First-principles data

We ran r2SCAN+rVV10 with HSE06 band edges on KBiS2(10-14) with a CdP2(100) overlayer (remark: this method missed its lab check) and found that its conduction band offset of the film with respect to the substrate is 1.61 eV.
When AuBaGeTe3 (space group P21/m, no. 11) is calculated with r2SCAN+rVV10, the principal component of the electric field gradient at the gold site is -9.03 ×10²¹ V/m² and the asymmetry parameter η of the Au EFG tensor is 0.88.
We ran HSE06 on the (V_O + Hf_Ga) complex in beta-gallium sesquioxide (remark: Hf_Ga–v_O(+3) is lower with its parts further apart; Hf_Ga–v_O(+2) is lower with its parts further apart) and found that its metastable (3+/2+) charge transition level above the VBM is 3.09 eV and its metastable (3+/2+) charge transition level below the CBM is 1.11 eV.
When InGaP2(001) [zincblende (100)] with a MgGeP2(001) overlayer is calculated with r2SCAN+rVV10, the work of separation (WoS) is 2.30 J/m2.
We ran HSE06 on FrCuMnF6 (space group P-1) and found that its largest unsigned sphere-projected magnetic moment among manganese sites is 3.33 μ_B and its largest unsigned sphere-projected magnetic moment among copper sites is 0.82 μ_B.
When potassium aurate(III) (space group Pmmm, no. 47) is calculated with r2SCAN, the principal component of the electric field gradient at the gold site is -11.2 ×10²¹ V/m², the asymmetry parameter η of the Au EFG tensor is 0.06, the Au NQCC (absolute value) is 148 MHz and the max. NQR freq. (Au) is 74.2 MHz.
We ran r2SCAN on PtRh6Ni8 (space group P-1, no. 2) and found that its principal component of the electric field gradient at the platinum site is 5.61 ×10²¹ V/m² and its asymmetry parameter η of the Pt EFG tensor is 0.31.
We ran r2SCAN+rVV10 on IrBa3 (space group Cmmm, no. 65) and found that its magnetic moment is 0.00 μB per atom.
When spinel zinc cobaltite (based on the r²SCAN + U crystal structure) is calculated with G₀W₀@r2SCAN, the calculated minimum direct band gap is 2.60 eV. In experiments on ZnCo2O4 (Fd-3m), the band gap is 1.3 eV (film, x-ray photoemission and absorption with optical spectroscopy).
We ran r2SCAN on the 193Ir Mössbauer spectrum of PtIr2La5 (space group Cmcm, no. 63) and found that its QS(Ir) is -1.34 mm/s, its principal component of the electric field gradient at the iridium site is -8.55 ×10²¹ V/m² and its asymmetry parameter η of the Ir EFG tensor is 0.33.
When Zn2AuSr8 (space group P-1, no. 2) is calculated with r2SCAN, the Zn NQCC (absolute value) is 4.19 MHz and the max. NQR freq. (Zn) is 1.14 MHz.
We ran HSE06 on the Si_N defect in rocksalt scandium(III) nitride (space group Fm-3m, no. 225) and found that its (2+/+) charge transition level above the VBM is 0.46 eV, its (2+/+) charge transition level below the CBM is 0.46 eV, its (+/0) charge transition level above the VBM is 0.66 eV, its (+/0) charge transition level below the CBM is 0.26 eV, its (0/-) charge transition level above the VBM is 0.90 eV and its (0/-) charge transition level below the CBM is 0.01 eV.
We ran HSE06 on Cs2Pb2SeS2 (space group C2/m) and found that its calculated band gap is 1.43 eV.
We ran r2SCAN on Cd2Si2AsP3 (space group C2) and found that its m_pol (holes) is 0.34 m_0.
We ran r2SCAN on IrCoFe6 (space group P4/mmm, no. 123) and found that its principal component of the electric field gradient at the iridium site is -0.84 ×10²¹ V/m², its asymmetry parameter η of the Ir EFG tensor is 0.00, its Ir NQCC (absolute value) is 16.7 MHz and its max. NQR freq. (Ir) is 8.33 MHz.
We ran r2SCAN on the 197Au Mössbauer spectrum of ZnAuBa2 (space group P4/mmm, no. 123) and found that its QS(Au) is -1.01 mm/s, its principal component of the electric field gradient at the gold site is -9.53 ×10²¹ V/m² and its asymmetry parameter η of the Au EFG tensor is 0.00.
We ran r2SCAN with HSE06 band edges on the Mg_Ga defect in GaLiK2F6 (space group Fm-3m, no. 225) (Δμ at the growth limit of lowest defect ΔHf) (remark: further charges may be stable) and found that its E_form (EF at midgap) is -1.36 eV.
We ran r2SCAN+rVV10 and r2SCAN on TiS3 (space group P21/m) and found that its m_pol (holes) is 0.83 m_0.
When Ga4Ir3FeCa2 (space group P-4m2, no. 115) is calculated with r2SCAN, the principal component of the electric field gradient at the iron site is -0.05 ×10²¹ V/m².
When the Pt_i defect in amorphous Zr–O (33.3 at.% Zr and 66.7 at.% O) (site-averaged) is calculated with HSE06 (remark: this method missed its lab check; a learned potential made the glass), the unrelaxed charge transition level from E_VBM, +3 → +2 in the +3 geometry is 2.26 eV, the +3 → +2 charge transition level below the conduction band bottom, atoms fixed in the relaxed structure of charge state +3 is 2.95 eV, the unrelaxed charge transition level from E_VBM, +2 → +1 in the +2 geometry is 4.72 eV and the +2 → +1 charge transition level below the conduction band bottom, atoms fixed in the relaxed structure of charge state +2 is 0.50 eV.
We ran r2SCAN on In5PtZr (space group P4/mmm, no. 123) and found that its principal component of the electric field gradient at the platinum site is 4.14 ×10²¹ V/m² and its asymmetry parameter η of the Pt EFG tensor is 0.00.
We ran r2SCAN on In2HgCu2S5 (space group Cm, no. 8) and found that its principal component of the electric field gradient at the mercury site is -15.7 ×10²¹ V/m², its asymmetry parameter η of the Hg EFG tensor is 0.62, its Hg NQCC (absolute value) is 147 MHz and its max. NQR freq. (Hg) is 77.9 MHz.
We ran r2SCAN+rVV10 with HSE06 band edges on K3Bi(0001) with a rhombohedral MoS2(0001) overlayer (remark: this method missed its lab check) and found that its conduction band offset of the film with respect to the substrate is 0.33 eV.
We ran r2SCAN with spin–orbit coupling on conduction-band electrons in Ru2B3 (space group P63/mmc, no. 194) (remark: The undoped crystal's own electrons and holes change the coefficient by 10 μV/K or more up to 10²¹ per cm³ at 300 K, up to 10²¹ at 600 K and up to 10²¹ at 900 K, and the second set's often at heavier doping and lower temperature too. Those values, of which some even have their sign reversed, hang on the overlap, and on giving electrons and holes the same relaxation time. r2SCAN can close a real gap) and found that its Seebeck coefficient at 900 K and a carrier concentration of 1e+18 cm⁻³ is 6 μV/K, its Seebeck coefficient at 900 K and a carrier concentration of 1e+19 cm⁻³ is 6 μV/K and its Seebeck coefficient at 900 K and a carrier concentration of 1e+20 cm⁻³ is 6 μV/K.
We ran r2SCAN with spin–orbit coupling on MnVCaP2 (space group I-4m2, no. 119) and found that its orbital magnetic moment of manganese with spins along c is 0.017 μ_B and its orbital magnetic moment of manganese with spins along the a axis is 0.011 μ_B.
We ran G₀W₀@HSE06 on Ag7AsS6 (space group P213) (on the r2SCAN structure) and found that its calculated band gap is 1.92 eV.
We ran GW (G₀W₀@HSE06) on Ge3Te2Se (space group P-3m1, no. 164) and found that its calculated minimum direct band gap is 0.46 eV.
We ran r2SCAN on CuIr2Ni3 (space group Fddd, no. 70) and found that its principal component of the electric field gradient at the iridium site is 1.08 ×10²¹ V/m², its asymmetry parameter η of the Ir EFG tensor is 0.91, its Ir NQCC (absolute value) is 21.3 MHz and its max. NQR freq. (Ir) is 12.0 MHz.
When C14H16CoO9 (space group P-1) is calculated with r2SCAN+rVV10, the E_above_hull is 166 meV/atom, the cohesive energy is 4.93 eV atom⁻¹ and the theoretical density is 1.89 g/cm3.
When the Cr_Ge defect in CdAg2GeTe3Se (space group Cm, no. 8) is calculated with HSE06, the (0/-) charge transition level above the VBM is 0.33 eV and the (0/-) charge transition level below the CBM is 0.31 eV.
We ran r2SCAN on CdAuSr (space group Pnma, no. 62) and found that its Au NQCC (absolute value) is 271 MHz and its max. NQR freq. (Au) is 149 MHz.
We ran G0W0 and the Wannier-Mott model, for the lowest exciton, which may be dark or indirect on silver indium ditelluride (space group I-42d, no. 122) (based on the r²SCAN-rVV10 crystal structure) (remark: with the binding by the Wannier–Mott model) and found that its calculated optical gap E_opt is 1.11 eV. Measurements on AgInTe2 (I-42d) find a band gap of 1.03 eV.